Simulation summary

formula, symmetry, case, experiment, theory, remark, result
monoclinic Rh7Cr3, C2/m, -, -, r2SCAN, -, largest atomic moment 2.78 μB; magnetisation 0.00 T; size of the spin polarisation at Fermi level 0.00 %; lead of parallel spins over the best other order -77 meV per magnetic atom
hexagonal Sn3Ba2O8, P63mc, -, -, r2SCAN, -, bulk modulus 94 GPa
SnSiO4, P3121, -, -, r2SCAN, -, density 4.03 g/cm³; energy above competing phases 214 meV/atom; cohesive energy 5.45 eV/atom
orthorhombic Ag2Ca, Imma, -, -, anisotropic Eliashberg theory in r2SCAN, -, "superconducting temperature by anisotropic Eliashberg theory in r2SCAN, with any correction for spin-orbit coupling 0.0 K"
monoclinic Al2GaN3, Cm, -, "Al2GaN3 (alloy, P63mc): refractive index = 2.174 (film, in the basal plane, prism coupling at 632.8 nm)", "r2SCAN, of the electrons alone, at long wavelengths", -, birefringence 0.039; refractive index 2.136
orthorhombic ScCa2O3, Immm, (103) surface plane, -, r2SCAN+rVV10, -, surface energy 0.9 J/m2
tetragonal MoNb2B2, P4/mbm, (301) surface plane, -, r2SCAN, -, surface energy 3.4 J/m2
kyanite (Al2SiO5), P-1, -, "shear modulus = 96.6 GPa (kyanite, 298 K); Al2SiO5 (sillimanite, Pnma): Young's modulus = 236 GPa (single crystal, isotropic average)", r2SCAN, -, shear modulus 134 GPa; Young's modulus 327 GPa
monoclinic AgPt5Ba12, C2/m, -, -, r2SCAN+rVV10, -, formation energy -0.6 eV/atom
hexagonal InLuO3, P63cm, -, -, r2SCAN, -, magnetic moment 0.0 μB/atom
monoclinic Mo2Zr2C3, C2/m, spin-orbit: if heavy, -, isotropic Eliashberg theory in r2SCAN, -, superconducting temperature by isotropic Eliashberg theory 1.9 K
InSe3, P1, -, -, Boltzmann equation in r2SCAN+rVV10, relaxed again to a b axis 6% shorter than its try's, "share of the lattice thermal conductivity that is tunnelling between modes at 300 K by the Boltzmann equation in r2SCAN 5.27 %; mean width of the phonons, as a share of their frequency, in r2SCAN at 300 K 2.2 %"
tetragonal magnesium orthogermanate, P4122, spin polarisation off, -, r2SCAN, -, formation energy -2.5 eV/atom
tetragonal ordered Zr0.8Ti0.2N, I4/m, -, -, r2SCAN, -, contrast of the reflectance between polarisations at 633 nm 1 points; mean ε2 of the transitions between bands from 800 to 2500 nm 8.1; mean absorption of a small sphere in water from 700 to 1350 nm 1.21 μm² per μm³; mean absorption of a small sphere in water from 400 to 700 nm 60.3 μm² per μm³
tetragonal SnBeCu2Se4, I-4, "temperature: 300, grain: 20, mass of: Be, mass: 65.0", -, "Boltzmann equation in r2SCAN+rVV10, with Be's mass set to 65", -, "mean lattice thermal conductivity in grains of 20 nm at 300 K by the Boltzmann equation in r2SCAN, with one element's mass changed 1.56 W/(m K)"
monoclinic CdCu2SiSe3S, Cm, -, -, HSE06, -, lattice thermal conductivity along a at 300 K by the Boltzmann equation in HSE06 3.43 W/(m K); lattice thermal conductivity along b at 300 K by the Boltzmann equation in HSE06 3.38 W/(m K); lattice thermal conductivity along c at 300 K by the Boltzmann equation in HSE06 3.19 W/(m K); free path beyond which half of the heat is carried at 300 K by the Boltzmann equation in HSE06 143.4 nm; mean lattice thermal conductivity with one isotope of each element at 300 K by the Boltzmann equation in HSE06 3.29 W/(m K); share of the heat-carrying phonons' scattering that is by four-phonon collisions at 300 K by the Boltzmann equation in HSE06 14.3 %
trigonal digallium selenide, P-3m1, -, -, isotropic Eliashberg theory in r2SCAN, -, superconducting temperature by isotropic Eliashberg theory 3.8 K
X2-Sc2SiO5, C2/c, -, -, r2SCAN+rVV10, -, magnetic moment 0.0 μB/atom
rhombohedral Y3RbS4, R-3m, (01-18) surface plane, -, r2SCAN, -, surface energy 0.5 J/m2
orthorhombic AuNb, Cmme, (001) surface plane, -, r2SCAN, -, surface energy 1.1 J/m2
tetragonal Pd2Ta3, I4/mmm, -, -, G₀W₀@r2SCAN, -, lifetime of electrons at 2 eV by G0W0 7.6 fs; inelastic mean free path of electrons at 2 eV by G0W0 2.8 nm; inelastic mean free path of electrons at 5 eV by G0W0 0.5 nm; lifetime of holes at 2 eV by G0W0 6.0 fs; inelastic mean free path of holes at 2 eV by G0W0 1.2 nm
tetragonal BeSiSb2, I-42d, (213) surface plane, -, r2SCAN, may be polar, surface energy 0.9 J/m2
rhombohedral InCrB2O6, R-3, -, -, r2SCAN+U, -, shear modulus 96 GPa; Young's modulus 248 GPa
tetragonal BeHgSe2, I-42d, -, -, Boltzmann equation in r2SCAN, -, "share of the lattice thermal conductivity that is tunnelling between modes at 300 K by the Boltzmann equation in r2SCAN 8.00 %; ratio of the best direction's lattice thermal conductivity to the worst's at 300 K by the Boltzmann equation in r2SCAN 1.13; lattice thermal conductivity in its worst direction at 300 K by the Boltzmann equation in r2SCAN 1.42 W/(m K); mean width of the phonons, as a share of their frequency, at 300 K by the Boltzmann equation in r2SCAN 3.20 %; mean lattice thermal conductivity in r2SCAN at 300 K 1.54 W/(m K)"